| Crystal | Symmetry | Case | Theory | Remark | Result |
|---|---|---|---|---|---|
| Hg$_2$CdSe$_3$ | No. 9 | - | derived from HSE06, and from the study of doping limits (r2SCAN+rVV10, against HSE06's band edges) | - | separation of the n-type and p-type Fermi-level pinning energies 1.27 eV |
| La$_3$WO$_7$ | No. 11 | - | r2SCAN+U | - | surface oxygen vacancy formation energy 5.25 eV |
| Hf2Ta2C3 | C2/m | (31-1) surface | r2SCAN meta-GGA | on (31−1), next to Hf and Ta | dissociative chemisorption energy of H$_2$ with fragments on neighbouring sites at the r²SCAN level -0.95 eV |
| cesium metaphosphate | No. 14 | - | HSE06 hybrid DFT | - | calculated energy gap 7.3 eV |
| Mg$_{15}$PtHf$_8$O$_{32}$ | No. 1 | - | HSE06 hybrid DFT | - | calculated energy gap 3.9 eV |
| TbRu2Ge2 | I4/mmm | - | r2SCAN meta-GGA | - | bulk modulus 148 GPa |
| Nb6OsPd | Pm-3 | (221) surface | r2SCAN meta-GGA | - | WF 3.8 eV |
| BaZn$_2$Sb$_2$ | No. 62 | (111) surface plane | r2SCAN+rVV10 | - | specific surface energy 0.7 J/m2 |
| Magnéli phase V$_5$O$_9$ | No. 2 | (10$\bar{1}$) surface plane | r2SCAN+U | - | specific surface energy 1.0 J/m2 |
| Sr$_2$IrTaO$_6$ | No. 12 | (20$\bar{1}$) surface plane | r2SCAN meta-GGA | - | specific surface energy 1.7 J/m2 |
| Ti$_3$MoIr$_2$ | No. 164 | (20$\bar{2}$1) surface plane | r2SCAN meta-GGA | - | specific surface energy 3.0 J/m2 |
| K$_2$AgVSe$_4$ | No. 70 | - | r2SCAN meta-GGA | - | high-frequency dielectric constant ε$_∞$ (r2SCAN) 5.49 |
| ZrTiPd | No. 129 | - | r2SCAN meta-GGA | - | mean atomic volume 18 Å³/atom |
| Mg$_4$TeSe$_3$ | No. 31 | ion: Mn2+, site: Mg | a hybrid's calculation of manganese's light (HSE06 ΔSCF on r2SCAN+U's structure, scaled to measurement) | - | Mn²⁺ emission energy 2.166 eV |
| La$_2$Ni$_4$CuGe$_3$ | No. 115 | (102) surface plane, no spin | r2SCAN meta-GGA | - | specific surface energy 1.4 J/m2 |
| InSiTe$_3$ | No. 162 | - | HSE06 hybrid DFT | - | calculated E$_g$^dir 1.25 eV; bandgap calculated with spin–orbit coupling (SOC) 0.81 eV |